InS (R3m), on the lattice of InSe | HSE06+D3(BJ) | computed Eg^dir: 1.307 eV [observed: unstrained InS (orthorhombic, Pnnm): smallest direct gap = 2.58 eV (single crystal, 10 K, optical absorption)]
BaRh₂Zn₃ (P6/mmm) | SevenNet-0 (machine-learned potential) (remark: doubtful: it relaxed to a cell whose proportions differ from the given one's by over 8%) | G_VRH: 25.92 GPa | VRH Young's modulus: 70.82 GPa | C11: 104.2 GPa | C12: 63.98 GPa | C13: 86.48 GPa | C33: 148.8 GPa